Computed values

SrYAl4 in F-43m, +1% biaxial strain in the (110) plane by r2SCAN -> mean atomic volume 22 Å^3/atom
CaNi2Si in P63/mmc by r²SCAN-L -> formation energy per atom -0.5 eV/atom
Cd₂Mg₂SSe₃ in P3m1 by LDA -> bulk modulus B0 56 GPa
RbCs2OCl in P4/mbm by MACE-MPA-0+D3(BJ) (machine-learned potential) -> bulk modulus B0 19 GPa
Cs₂LiGaF₆ in Fm-3m by r2SCAN -> formation energy per atom -3.0 eV/atom
MgCdSnS3 in P3m1 by PET-OMat-S (machine-learned potential) -> formation energy per atom -0.7 eV/atom
NbTiMo4 in P3m1 by r2SCAN (remark: doubtful: the average over energy may be far from the value at the Fermi level itself, and can even change the other way) -> N(E) within ~0.2 eV of EF 0.766 states/eV per atom
Be2Si2P3As in C2 by PBEsol -> aggregate shear-wave velocity VS 4.777 km/s, Debye temperature from elastic constants 610.8 K
BaCdGaGe2 in I-4m2 by r2SCAN -> formation energy per atom -0.4 eV/atom
MgRh₃B in Pm-3m by RPA@r²SCAN -> formation energy per atom -0.4 eV/atom
B₂Al₄N₅P in P3m1 by PBEsol -> mean atomic volume 10 Å^3/atom
NbIrAl₂ in P4/mmm by r²SCAN-L -> formation energy per atom -0.7 eV/atom
Co₂NiAl in P4/mmm, uniaxial [110] strain of -2% by mBEEF -> N(E) within ~0.2 eV of EF 0.474 states/eV per atom, average vF 3.082 10⁵ m/s, spin polarisation near the Fermi level -54.18 %, maximum local spin moment 1.595 μ_B, strain energy 5.479 meV atom⁻¹, stress along the uniaxial loading direction (positive for tension) -8.021 GPa
Na₃Sr₃AsSb₂ in P-62m by r2SCAN -> lattice constant a 8.139 Å, c-axis lattice parameter 4.777 Å, volumetric mass density 3.940 g/cm^3, average nearest-neighbor distance 3.159 Å, minimum distance from Na to its nearest neighbors 3.054 Å, largest Na–ligand distance in the first coordination shell 3.805 Å
half-Heusler HfPtGe by PBEsol (remark: without LO-TO splitting) -> highest phonon wavenumber at q = 0 (without LO–TO splitting) 183 cm⁻¹
MgV₂O₆ in C2/m by r2SCAN (remark: without LO-TO splitting) -> highest phonon wavenumber at q = 0 (without LO–TO splitting) 1015 cm⁻¹ [experimental value: highest zone-centre phonon 925 cm⁻¹ (powder, Raman)]
FeB-type TiSi, ε_biax = +0.8% in the (100) plane by r2SCAN -> largest Si–ligand distance in the first coordination shell 2.751 Å, relative change in the (100) interplanar spacing -0.650 %
TiIn₄N₅ in I-4m2 by r²SCAN+rVV10 -> formation energy per atom -0.4 eV/atom
CuPt₄Al₅ in P4/m by HSE12s+SOC -> N(E) within ~0.2 eV of EF 0.281 states/eV per atom
delafossite AgAlO₂ in R-3m, under 6 GPa pressure by HSE06 -> computed VBM–CBM gap 2.9 eV [experimental value: AgAlO2 (3-layer polytype, R-3m) at ambient pressure: band gap 3.2 eV (powder, diffuse reflectance)]
B2 TiCo in Pm-3m, ε_biax = +3% in the (110) plane by PET-OMat-S (machine-learned potential) -> strain energy 17.12 meV atom⁻¹, average in-plane stress (tensile positive) 6.624 GPa
LaCoNiP₂ in I-4m2 by HSE06 -> mean atomic volume 16 Å^3/atom
TbSCl in P4/nmm by WC -> maximum local spin moment 5.865 μ_B
Mg₃ZnS₂Te₂ in R3m by PBEsol -> formation energy per atom -1.0 eV/atom
Mg3ZnSe4 in Amm2, +1% biaxial strain in the (010) plane by r2SCAN -> computed VBM–CBM gap 2.6 eV
K2NiF4-type Ba₂RuO₄ in I4/mmm by PBEsol (remark: without LO-TO splitting) -> highest phonon wavenumber at q = 0 (without LO–TO splitting) 572 cm⁻¹
Be2Mg2Se3Te in R3m, -1% uniaxial strain along [1-100] by DD-RSH-CAM -> computed Eg (direct) 2.562 eV
Fr2PBr5 in I4mm by LDA+SOC (remark: doubtful: it includes the strain energy of another functional's geometry) -> formation energy per atom -1.3 eV/atom
Pt₂GaSi in P4/mmm by LDA -> N(E) within ~0.2 eV of EF 0.336 states/eV per atom, average vF 8.000 10⁵ m/s
bixbyite Al2O3 in Ia-3 by r2SCAN -> lowest zone-centre optic mode frequency (negative when imaginary) 246.6 cm⁻¹, mean high-frequency relative permittivity 3.037, polarization-averaged long-wavelength refractive index 1.743, optical birefringence (extraordinary minus ordinary) 0.000 [experimental value: Al2O3 (amorphous): electronic permittivity 3.2; Al2O3 (sapphire, R-3c): refractive index 1.76 (visible), size of the birefringence 0.008 (single crystal, at 1053 nm)]
HfZr₂Ni in P4/mmm by r2SCAN (remark: without LO-TO splitting) -> highest phonon wavenumber at q = 0 (without LO–TO splitting) 182 cm⁻¹
Mg₂La₂Pd in I4/mmm, (001)-plane biaxial strain: +3%, cell clamped out of plane by PBEsol -> lowest zone-centre optic mode frequency (negative when imaginary) 43.49 cm⁻¹